Simulation summary

Nb₆IrSn (Pm3̄, cubic); DFT-PBEsol (remark: doubtful); ρ(300 K): 122 μΩ·cm
CaIrPd (Imma, orthorhombic); DFT-r2SCAN; ρ(300 K): 16 μΩ·cm
Ca₂LaAl₉ (R3̄m, rhombohedral); DFT-r2SCAN; ρ(300 K): 33 μΩ·cm
SrPd₂Au₄ (I4/mmm, tetragonal); DFT-r2SCAN; ρ(300 K): 14 μΩ·cm
SrMgZn₂Ga (Imm2, orthorhombic); DFT-r2SCAN; ρ(300 K): 20 μΩ·cm
YPt₂Al₃ (P6/mmm, hexagonal); DFT-r2SCAN; ρ(300 K): 23 μΩ·cm
Y₂Sc (Cmcm, orthorhombic), lattice fixed to that of La₂Sc; DFT-PBEsol; ρ(300 K): 81 μΩ·cm
BaAgGe (P4/nmm); DFT-PBEsol; ρ(300 K): 83 μΩ·cm
MAX-phase V₂CGe; DFT-PBEsol; ρ(300 K): 23 μΩ·cm [observed: resistivity 21 μΩ cm (295 K)]
V₂GaN (P6₃/mmc, hexagonal); DFT-r2SCAN; ρ(300 K): 34 μΩ·cm
MoNbW₂C₂ (Pm, monoclinic); DFT-r2SCAN; ρ(300 K): 14 μΩ·cm
Ru3Ni2Al5 (P2/m); DFT-PBEsol; ρ(300 K): 7 μΩ·cm